Calculated properties

1. KY2CCl2 [P63/mmc]: r2SCAN K0 55 GPa
2. Cd₂In₃GaGe₂N₈ [P1]: r2SCAN K0 156 GPa
3. K₂Cu₃(SeO₃)₄ [P1̄]: r²SCAN+U K0 54 GPa
4. Hf₃TeSe₅ [P31m]: r²SCAN+D4 K0 28 GPa
5. Ca2GeN2 [P42/mbc]: r2SCAN K0 86 GPa
6. BaSm₂PtO₅ [P4/mbm]: r2SCAN K0 143 GPa
7. YTiO₃ [Cc]: r²SCAN+U K0 144 GPa; vs experiment: YTiO3 (GdFeO3-type perovskite, Pnma): bulk modulus = 163 GPa (isothermal, from high-pressure compression)
8. Zn₁₁SiSb₁₀ [P1]: r2SCAN K0 57 GPa
9. Tl₃MoBrF₅ [Cm]: r²SCAN+U K0 27 GPa
10. PtTiO₄ [I4₁md]: r2SCAN K0 247 GPa
11. HgSe₃ [C2]: r²SCAN+rVV10 K0 24 GPa
12. Rb₈Ge₄Sb₄O₃S₁₃I₄ [P1]: r²SCAN+rVV10 K0 16 GPa
13. Pb2CdGeTe4 [R-3m]: r²SCAN+rVV10 K0 50 GPa
14. ZnIn3N4 [P-43m]: r2SCAN K0 137 GPa
15. Cu₉Al₃Ge [P6₃/m]: r2SCAN K0 144 GPa
16. rocksalt MgSe [Fm3̄m]: r²SCAN+rVV10 K0 68 GPa; vs experiment: bulk modulus = 62.8 GPa (powder, energy-dispersive X-ray diffraction under pressure)
17. D03 Cu₃Al: r2SCAN K0 152 GPa
18. CaSiN₂ [P2₁2₁2₁]: r2SCAN K0 142 GPa
19. BeGaNS [R3m]: r2SCAN K0 139 GPa
20. Ag₇Mg₃Co₇Pt₃Au₆O₂₆ [R3]: r²SCAN+U K0 171 GPa
21. BaMoO₄ [I4₁/amd]: r2SCAN K0 56 GPa; vs experiment: BaMoO4 (scheelite, I41/a): bulk modulus = 56 GPa (high-pressure synchrotron powder X-ray diffraction)
22. α-WB: PBEsol K0 362 GPa; vs experiment: bulk modulus = 381 GPa (powder, radial X-ray diffraction in a diamond anvil cell to 36 GPa)
23. MgGaF₃ [R3m]: r²SCAN+rVV10 K0 70 GPa
24. GeAsSe [P3̄m1]: r²SCAN+rVV10 K0 39 GPa